Calculated properties

GaTaO4 (Cmc2_1), (010) in-plane biaxial strain of +2% by DFT (PBE) -> volume 13.2 Å³/atom
Eu2SeTe (P4/mmm) by DFT (PBEsol) (remark: doubtful) -> density of states within about 0.2 eV of the Fermi level 0.743 states/eV per atom, spin polarisation near the Fermi level 82.21 %
Ti8CN3 (P2/m), at 12 GPa by PET-OMat-S (machine-learned potential) -> volume 11.9 Å³/atom
TaCoTi (P3m1) by AM05 (remark: doubtful: it includes the strain energy of another functional's geometry) -> energy of formation 0.04 eV/atom
Ba3ZrTi2O9 (Pmm2), -2.4% uniaxial strain along [010], other dimensions held by DFT (PBEsol) -> mean electron mass 0.76 m_e
MgCdW2O8 (P2) by DFT (PBE) -> density 7.208 g/cm³, mean distance to the nearest neighbour 1.902 Å, lattice constant a 4.898 Å, lattice constant b 5.884 Å, lattice constant c 5.056 Å, β of the conventional cell 91.13 °
GaAs (R-3m) by DFT (PBE) -> shear modulus (Hill average) 36.43 GPa, Young's modulus (Hill average) 89.12 GPa, elastic constant C11 103.1 GPa, elastic constant C12 28.44 GPa, elastic constant C13 23.22 GPa, elastic constant C33 128.1 GPa; vs experiment: GaAs (phase not stated): shear modulus = 46.6 GPa (isotropic average); GaAs (zincblende, F-43m): Young's modulus = 120.4 GPa (isotropic polycrystal average)
Si3C2Ge (Cm) by vdW-DF-cx (remark: doubtful: it includes the strain energy of another functional's geometry) -> energy of formation 0.16 eV/atom
HgGeSe2 (Pmn2_1), (001) in-plane biaxial strain of -2.4% by DFT (PBEsol) -> longest distance from Se to its first shell of neighbours 3.032 Å, strain normal to the (001) plane 1.973 %
LiNbS3 (R3c), -3% biaxial strain in the (0001) plane by DFT (PBE) -> volume 18.9 Å³/atom
In3AlB2N6 (P31m) by PBE0 -> theoretical band gap 2.79 eV
S (Pm-3m), +0.5% uniaxial strain along [111] by TPSS (remark: doubtful: the k-mesh, or the interpolation on it, may be too coarse) -> volume 17.4 Å³/atom; vs experiment: unstrained S (Fddd): volume = 25.78 Å³/atom (diffraction)
Hf2ZrNb2N5 (R-3m) by DFT (PBE) -> volume 11.4 Å³/atom
ZrO2 (P3_121) by rigid-ion Morse (force field) -> volume 27.8 Å³/atom; vs experiment: ZrO2 (P21/c): volume = 11.73 Å³/atom (298 K, diffraction)
Sb2Te3 (Pnma), ε_[001] = -1.2%, uniaxial by PBE+D3(BJ) -> longest distance from Te to its first shell of neighbours 3.255 Å, mean transverse strain 0.507 %
Hf2Zr3O10 (R-3m), ε_[0001] = -2%, uniaxial by DFT (PBE) -> volume 11.0 Å³/atom
Ga4Ge3 (C2/m) by DFT (PBE) -> theoretical band gap 0.00 eV
MgCoO2 (Pmn21), +2% biaxial strain in the (010) plane by LAK -> largest spin moment on one atom 2.640 μB
BaMgHfTiO6 (F-43m) by MACE-MPA-0+D3(BJ) (machine-learned potential) -> lowest optical phonon at the zone centre (negative if imaginary) -253.3 cm⁻¹
Ge3Si2 (R3m) by GFN1-xTB (tight binding) -> volume 23.3 Å³/atom
CaCuFe4O8 (R3m) by PET-OMat-S (machine-learned potential) -> shear modulus (Hill average) 57.33 GPa, Young's modulus (Hill average) 150.5 GPa, elastic constant C11 226.1 GPa, elastic constant C12 100.4 GPa, elastic constant C13 82.27 GPa, elastic constant C33 224.7 GPa
Ni4AuCuSn2 (R-3m) by PW91 (remark: doubtful: it includes the strain energy of another functional's geometry) -> energy of formation -0.09 eV/atom
ScAl3N4 (Pm) by GLLB-SC -> theoretical smallest direct gap 5.888 eV
CdPtH6 (R-3), at a pressure of 3 GPa by HSE06@PBE -> theoretical band gap 1.98 eV